{"compound": "orthorhombic Ni₂PtCo₃Fe₄ (010) surface", "space_group": "Amm2", "system": "7.2 Å thick film", "method": "HSE06", "work function [eV]": 4.30}
{"compound": "MgBeSi2P4", "space_group": "I-4", "method": "PBEsol", "cell volume per atom [Å³/atom]": 18.6}
{"compound": "tetragonal Al₄PAs₂Sb", "space_group": "I4̄", "method": "r²SCAN", "cell volume per atom [Å³/atom]": 23.7}
{"compound": "monoclinic BTO", "space_group": "C2/m", "method": "PBEsol", "cell volume per atom [Å³/atom]": 16.1, "experiment": "BaTiO3 (R3m): volume 12.84 Å³/atom (diffraction)"}
{"compound": "rhombohedral ZnPS₃", "space_group": "R3̄", "method": "rev-vdW-DF2", "remark": "doubtful: it includes the strain energy of another functional's geometry", "E_form [eV per atom]": -0.51}
{"compound": "trigonal Sn₂ZrS₆", "space_group": "P3̄1m", "method": "PET-OMAD-S+D3(BJ) (machine-learned potential)", "K0 [GPa]": 39}
{"compound": "Ga3Al2N2P3", "space_group": "Cm", "method": "HSE06", "calculated VBM–CBM gap [eV]": 0.88}
{"compound": "monoclinic ZnHg₂CdTe₄", "space_group": "Cm", "method": "r²SCAN", "length of lattice vector a [angstrom]": 7.871, "b [angstrom]": 4.562, "c-axis length [angstrom]": 15.03, "mass density [g/cc]": 6.704, "average nearest-neighbor distance ⟨dNN⟩ [angstrom]": 2.772, "average nearest-neighbor distance around Cd (CN = 4) [angstrom]": 2.824}
{"compound": "monoclinic Al₂GaCa₂", "space_group": "C2/m", "system": "neutral Al-site vacancy (4-fold site), 30-atom simulation cell, with respect to the elemental phases", "method": "r2SCAN+SOC", "formation enthalpy [eV]": 1.25}
{"compound": "ScTiAl6", "space_group": "P4/mmm", "system": "neutral Sc-on-Al antisite (next to 8 Al and 4 Ti), 32-atom cell", "method": "r²SCAN", "mean outward relaxation of the nearest neighbours around the defect [angstrom]": 0.042, "largest host-atom relaxation distance [angstrom]": 0.090}
{"compound": "monoclinic AlK₃O₃", "space_group": "C2/m", "system": "neutral O-site vacancy (3-fold site), 28-atom supercell", "method": "r²SCAN", "mean outward relaxation of the nearest neighbours around the defect [angstrom]": 0.002, "largest host-atom relaxation distance [angstrom]": 0.063}
{"compound": "monoclinic MoSi₃C₄ (010) surface", "space_group": "Cm", "system": "4.6 Å thick film", "method": "HISS", "valence band maximum below the vacuum level [eV]": 5.07}
{"compound": "RuAgBi2O6", "space_group": "R3", "system": "neutral F interstitial, 30-atom cell, from the pure elements", "method": "PBEsol", "remark": "doubtful", "formation enthalpy [eV]": -1.58}
{"compound": "Ti5Ga2Sn", "space_group": "Fmmm", "system": "neutral Sn-on-Ti antisite (site 3 of 3), 32-atom cell", "method": "PBEsol", "near-Fermi-level density of states (DOS, window half-width ≈ 0.4 eV) [states/eV per atom]": 1.134}
{"compound": "rhombohedral W₃Ta₄", "space_group": "R3̄m", "system": "Hf replacing Ta (next to 4 Ta and 4 W), 1 out of 16", "method": "r2SCAN+SOC", "near-Fermi-level density of states (DOS, window half-width ≈ 0.4 eV) [states/eV per atom]": 0.845}
{"compound": "orthorhombic Zn₂Au₃Pd₇", "space_group": "Fmmm", "system": "Ga replacing Zn, 1 out of 6", "method": "PBEsol", "near-Fermi-level density of states (DOS, window half-width ≈ 0.4 eV) [states/eV per atom]": 0.714}
{"compound": "tetragonal MoV₈", "space_group": "I4/mmm", "method": "PBEsol", "K0 [GPa]": 206}
{"compound": "Sr3V2O8", "space_group": "R-3m", "system": "Nb substituting for Sr (10-fold site), 1 in 6", "method": "HSE06", "length of lattice vector a [angstrom]": 5.636, "c-axis length [angstrom]": 19.50, "⟨dNN⟩ (dopant site, 10-fold coordination) [angstrom]": 2.681, "atomic volume change ΔΩ/Ω0 [%]": -2.563}
{"compound": "cubic GaSc₃O", "space_group": "Pm3̄m", "system": "neutral Ga on the Sc site, 40-atom simulation cell, with respect to the elemental phases", "method": "r²SCAN", "formation enthalpy [eV]": 2.09}
{"compound": "tetragonal Pt₄RhV₅", "space_group": "P4/mmm", "method": "PBEsol+DMFT", "largest screened d-shell local moment in the paramagnetic phase [μ_B]": 0.360, "largest unscreened (instantaneous) d-shell local moment [μ_B]": 1.942, "quasiparticle mass enhancement": 1.369}
{"compound": "trigonal Zr₂Hf₃S₉Se", "space_group": "P3m1", "system": "P replacing S (site 7 of 9), 1 out of 27", "method": "SCAN+rVV10", "total spin moment per cell [μ_B]": 0.998, "maximum site-projected spin moment [μ_B]": 0.268}
{"compound": "Ca2GdYLi4Pb4", "space_group": "C2/m", "method": "HSE12s", "calculated VBM–CBM gap [eV]": 0.00}
{"compound": "orthorhombic NiCs₂Po₂ (010) surface", "space_group": "Immm", "system": "12.6 Å thick film", "method": "PBEsol", "work function [eV]": 3.34}
{"compound": "orthorhombic Rh₂B", "space_group": "Pnma", "method": "MACE-MPA-0 (machine-learned potential)", "remark": "doubtful: it relaxed to a cell whose proportions differ from the given one's by over 8%", "E_form [eV per atom]": -0.22}
{"compound": "MgZn2F6", "space_group": "P-31m", "system": "(10-10) surface, 13.3 Å film", "method": "r²SCAN", "electron affinity [eV]": 2.91}
{"compound": "monoclinic InTl₂RbBr₄", "space_group": "P2/m", "system": "neutral Tl on the Br site (next to 1 In, 2 Rb and 3 Tl), 32-atom supercell", "method": "PBEsol", "mean outward relaxation of the nearest neighbours around the defect [angstrom]": 0.122, "largest host-atom relaxation distance [angstrom]": 0.382}
{"compound": "tetragonal BiCuBaAs (100) surface", "space_group": "P4/nmm", "system": "4.4 Å thick film", "method": "r²SCAN", "remark": "doubtful", "work function [eV]": 4.08}
{"compound": "tetragonal ZnCsAs", "space_group": "P4/nmm", "method": "PET-OMAD-S (machine-learned potential)", "GH [GPa]": 19.98, "Young's modulus E in the Hill approximation [GPa]": 47.61, "elastic tensor component C11 [GPa]": 55.64, "elastic tensor component C12 [GPa]": 13.92, "elastic tensor component C13 [GPa]": 16.50, "elastic tensor component C33 [GPa]": 32.53}
{"compound": "rhombohedral SnPd₅ (101̄0) surface", "space_group": "R32", "system": "6.9 Å thick film", "method": "HSE06", "work function [eV]": 4.69}
{"compound": "SrAuCuGe2", "space_group": "I-4m2", "system": "(100) surface, 10.9 Å film", "method": "PBEsol", "work function [eV]": 3.99}
{"compound": "rhombohedral AlHf₂N (112̄0) surface", "space_group": "R3̄m", "system": "6.3 Å thick film", "method": "SOGGA", "work function [eV]": 3.26}
{"compound": "rhombohedral CsICl₆", "space_group": "R3̄m", "method": "HSE06", "E_form [eV per atom]": -0.65}